Calculated properties

Q: What does MACE-MPA-0 (machine-learned potential) give for NbW4GeSi9 (space group #107) (remark: without LO-TO splitting)?
A: The highest Γ-point phonon frequency is 406 1/cm.

Task: estimate the PBE+D3(BJ) result for ZrTiS2Se2 (space group #156) ((0001) biaxial strain, ε = -3%) (remark: without LO-TO splitting).
Answer: highest Γ-point phonon frequency 366 1/cm

Task: estimate the DFT-PBEsol result for SrAl2ZrO6 (space group I-42m) (remark: without LO-TO splitting).
Answer: highest Γ-point phonon frequency 753 1/cm

Task: estimate the PET-MAD-S 1.6 (machine-learned potential) result for a 2D sheet of HfZrSe4 (uniaxial strain of +1% parallel to the shortest primitive vector) (remark: without LO-TO splitting).
Answer: highest Γ-point phonon frequency 242 1/cm

Q: What does vdW-DF-C09 give for FeCoF4 (space group #65) (uniaxial [010] strain of -1.6%) (remark: without LO-TO splitting)?
A: The highest Γ-point phonon frequency is 471 1/cm.

Task: estimate the DFT-PBE result for Cu2TaNbO6 (space group #146) (remark: without LO-TO splitting).
Answer: highest Γ-point phonon frequency 786 1/cm

Task: estimate the PET-MAD-S 1.6+D3(BJ) (machine-learned potential) result for a 2D sheet of InSbSeTe2 (biaxial strain ε∥ = +6%) (remark: without LO-TO splitting).
Answer: highest Γ-point phonon frequency 161 1/cm

Task: estimate the MACE-MPA-0 (machine-learned potential) result for HgFeAl4Se8 (space group F-43m) (remark: without LO-TO splitting).
Answer: highest Γ-point phonon frequency 327 1/cm

Task: estimate the rVV10 result for 1T-zirconium(IV) telluride (space group #164) (remark: without LO-TO splitting).
Answer: highest Γ-point phonon frequency 204 1/cm

Q: What does DFT-PBEsol give for ZnSnN2 (space group R-3m) (on the lattice of ZnGeN2) (remark: without LO-TO splitting)?
A: The highest Γ-point phonon frequency is 679 1/cm.

Q: What does r2SCAN+rVV10 give for InGaSe2 (space group #186) ((0001) biaxial strain, ε = -1.5%) (remark: without LO-TO splitting)?
A: The highest Γ-point phonon frequency is 276 1/cm.

Q: What does DFT-PBE give for In2PN (space group P-4m2) (remark: without LO-TO splitting)?
A: The highest Γ-point phonon frequency is 417 1/cm.

Q: What does CHGNet 0.3.0 (machine-learned potential) give for SnSi3 (space group #160) (+3% axial strain along [0001] at fixed cross-section) (remark: without LO-TO splitting)?
A: The highest Γ-point phonon frequency is 320 1/cm.

Q: What does MACE-MPA-0 (machine-learned potential) give for YGaN2 (space group P3m1) (remark: without LO-TO splitting)?
A: The highest Γ-point phonon frequency is 520 1/cm.

Task: estimate the DFT-PBEsol result for SrLaGaO4 (space group I4mm) (on the lattice of SrLaAlO4) (remark: without LO-TO splitting).
Answer: highest Γ-point phonon frequency 730 1/cm
In the lab, unstrained SrLaGaO4 (alloy, I4/mmm) shows a highest zone-centre phonon of 663.2 cm⁻¹ (300 K, infrared reflectance fit).

Task: estimate the Stillinger-Weber (force field) result for a 2D sheet of WS2 (tungsten(IV) sulfide) (remark: without LO-TO splitting).
Answer: highest Γ-point phonon frequency 486 1/cm